[r2SCAN meta-GGA] Na2CO3 (C2/m): volume = 11.1 Å³/atom; vs observed: volume 11.52 Å³/atom (diffraction)
[GGA-PBE] Be2PtNi2 (P4/nmm, No. 129), no spin: density = 10.58 g/cm³, cohesive energy = 4.92 eV/atom, states at Fermi level = 0.58 per eV per atom